DFT results

When LaTe (Fm-3m) is measured, the volume is 32.91 Å³/atom (diffraction). r2SCAN meta-GGA predicts that LaTe (P63mc) has a V/N of 44.7 A^3/atom. PET-OMat-S (machine-learned potential) gives ordered PdSi<sub>0.25</sub>Ge<sub>0.75</sub> (Pm, #6) a bulk elastic modulus of 127 GPa. MACE-MPA-0 (machine-learned potential) gives TlSbTi<sub>2</sub>O<sub>6</sub> (Amm2, #38) a formation energy per atom of -2.35 eV per atom. DFT (PBEsol) gives BaSrFeH<sub>6</sub> (F-43m, #216) (remark: doubtful) a hole conductivity effective mass (directional harmonic mean) of 6.431 m₀. DFT (PBE) gives Mg2Sn2As3 (R3m) (-1% biaxial strain in the (10-10) plane) an a of 4.068 Å, a c-axis length of 35.01 Å, a crystallographic density D<sub>x</sub> of 5.116 g/cm³, an average nearest-neighbor distance of 2.738 Å, a shortest Mg–X distance (X in the first shell) of 2.641 Å and a distance from Mg to its farthest first-shell neighbor of 2.943 Å. DFT (PBEsol) predicts that ReMoO<sub>6</sub> (P4/mmm, #123) (under uniaxial strain of +2% in the [100] direction, other dimensions fixed) has a calculated VBM–CBM gap of 0.00 eV. r²SCAN+D3(BJ) gives Ga<sub>3</sub>P<sub>2</sub>As (P3m1, #156) a calculated VBM–CBM gap of 1.68 eV. DFT (PBE) gives Ti<sub>3</sub>Co<sub>3</sub>SiGe<sub>2</sub> (P-6, #174) a calculated VBM–CBM gap of 0.00 eV.